When CaNi₄Ir (space group Cmmm, orthorhombic) is calculated with r²SCAN, the magnetization M is 0.4 Bohr magnetons per atom.

When MnCoGe (space group P4/nmm) is calculated with r²SCAN, the magnetization M is 0.0 Bohr magnetons per atom. Experiment gives MnCoGe (orthorhombic TiNiSi-type, Pnma) a saturation moment per atom of 1.287 μB (literature measurement).

When Ba₂LaMg (space group P4mm, tetragonal) is calculated with r²SCAN, the magnetization M is 0.2 Bohr magnetons per atom.

When L21 GdCu₂In is calculated with r²SCAN, the magnetization M is 0.0 Bohr magnetons per atom.

When MnNi3 (space group Cmmm) is calculated with r²SCAN, the magnetization M is 1.4 Bohr magnetons per atom. Measurements on Ni0.75Mn0.25 (Pm-3m) find a saturation moment per atom of 1.02 μB (atomically ordered).

When CrNp2S6 (space group P21/c) is calculated with r²SCAN, the magnetization M is 0.9 Bohr magnetons per atom.

When NaPu₂Br₆ (space group R3, rhombohedral) is calculated with r²SCAN+rVV10, the magnetization M is 1.2 Bohr magnetons per atom.

When Gd(SeO3)F (space group P-1) is calculated with r²SCAN, the magnetization M is 1.2 Bohr magnetons per atom.

We ran r²SCAN+U on MgMnSc2O6 (space group R-3) and found that its magnetization M is 0.3 Bohr magnetons per atom.

When PaCl₄ (space group I4₁/amd, tetragonal) is calculated with r²SCAN+rVV10, the magnetization M is 0.0 Bohr magnetons per atom.

When Cs2NaEuBr6 (space group Fm-3m) is calculated with r²SCAN+rVV10, the magnetization M is 0.0 Bohr magnetons per atom.

When V₄Cr₂Zn₃C₃ (space group C2/c, monoclinic) is calculated with r²SCAN, the magnetization M is 0.0 Bohr magnetons per atom.

When Eu₃Pd₂ (space group R3̄, rhombohedral) is calculated with r²SCAN, the magnetization M is 4.3 Bohr magnetons per atom.

When Sr2FeO3S (space group P4/nmm) is calculated with r²SCAN, the magnetization M is 0.6 Bohr magnetons per atom.

When Sc₆FeSn₂ (space group P6̄2m, hexagonal) is calculated with r²SCAN, the magnetization M is 0.1 Bohr magnetons per atom.

We ran r²SCAN+U on Bi₂MnPd₃O₈ (space group P1̄, triclinic) and found that its magnetization M is 0.2 Bohr magnetons per atom.